compound  symmetry  system  measured  theory  result
BaMn2O8  Fddd  -  -  r2SCAN  electron effective mass along a 3.4 m₀; effective mass of electrons along the crystallographic c axis 13 m₀; me* along b 14 m₀
TlSbO3  P-31c  -  TlSbO3 (P6322): volume = 17.40 Å³/atom (diffraction)  r2SCAN+rVV10  average volume per atom 17.2 Å³ per atom
AlAuSc2  P4/mmm  -  -  r2SCAN  ρ × λ (worst axis) 19.5 ×10⁻¹⁶ Ω m²
ZrPt2Ge  Cmcm  -  -  r2SCAN  germanium 4p occupation number per atom 3.0; mean energy of the filled germanium 4p states measured from the Fermi level -4.72 eV
Nb3Ta2  Fmmm  -  -  r2SCAN  average volume per atom 18.0 Å³ per atom
CoCu2TeO6  C2/c  -  -  r2SCAN+U  net spin moment 0.10 Bohr magnetons per atom
AgLaP2Se6  P-31c  -  -  r2SCAN+rVV10  ΔE_hull 53 meV atom⁻¹; atomisation energy per atom 3.73 eV/atom; D_calc 4.80 g/cm^3
BiAu2Mg2  P4/mbm  -  -  r2SCAN  plasma frequency ωp 6.85 eV; RMS Fermi velocity 10.6 ×10⁵ m/s; resistivity–mean free path product (ρλ) 12.2 ×10⁻¹⁶ Ω m²; plasma frequency along the direction where it is lowest 6.01 eV; largest principal plasma frequency 8.28 eV; best-axis ρλ 9.00 ×10⁻¹⁶ Ω m²
CoLaSiN  P4/nmm  -  -  r2SCAN  ε′(633 nm) 6.6; dielectric loss factor ε″ at 633 nm wavelength 8.6
Ni3O5H4  P-3m1  -  -  r2SCAN+U+rVV10  average volume per atom 7.9 Å³ per atom
Al2Ga  Fddd  -  -  r2SCAN  Al quadrupolar coupling magnitude 1.61 MHz; Al NQR frequency ν_NQR (highest line) 0.431 MHz
Y4MgIn3  I4/mmm  -  -  r2SCAN  ε′(633 nm) -3.2; dielectric loss factor ε″ at 633 nm wavelength 25
NbY6O12  R-3  -  -  r2SCAN  shortest Nb–O bond length 2.00 angstrom; shortest Y–O bond length 2.22 angstrom
CaSrBaSeO6  F-43m  -  -  r2SCAN  shortest Se–O bond length 1.81 angstrom; shortest Ca–O bond length 2.25 angstrom; shortest Ba–O bond length 2.88 angstrom; shortest Sr–O bond length 2.88 angstrom
MnSb2O6Se  C2/c  -  -  r2SCAN+U  me* along b 0.44 m₀; electron effective mass along a 0.56 m₀; electron effective mass perpendicular to the ab plane 12 m₀
Rh2ScNa3O6  C2/m  -  -  r2SCAN  scandium 3d occupation number per atom 1.2; centroid of the occupied Sc 3d PDOS (E_VBM = 0) -4.22 eV; rhodium 4d occupation number per atom 7.4; centroid of the occupied Rh 4d PDOS (E_VBM = 0) -2.31 eV; oxygen 2p occupation number per atom 5.0; centroid of the occupied O 2p PDOS (E_VBM = 0) -3.93 eV
SnZn2Rh5La2  P4/mbm  -  -  r2SCAN  formation enthalpy -0.65 eV/atom
TlLi2Sb  Fm-3m  -  -  r2SCAN  calculated minimum direct band gap with spin-orbit coupling 0.13 eV
La4As3O4  Amm2  -  -  r2SCAN  bulk modulus B 73 GPa
kieserite-type ZnSeO4·H2O  -  -  -  r2SCAN  average volume per atom 10.7 Å³ per atom
SnCuSbO6  P42nm  -  -  r2SCAN  effective mass of electrons 5.90 m₀
NbUB4  P6/mmm  -  -  r2SCAN  average volume per atom 10.2 Å³ per atom
Sn3CoY3  C2/m  -  -  r2SCAN  elastic modulus c46 1.2 GPa
Ir2PaEu  Pmmn  151Eu Mössbauer effect  -  r2SCAN  isomeric shift of Eu referred to EuF3 -3.9 mm/s; electric quadrupole interaction parameter eQV_zz for europium 16.35 mm/s; zz component of the Eu electric-field-gradient tensor in its principal axis system 13.0 ×10²¹ V/m²; EFG asymmetry parameter η at the Eu site 0.32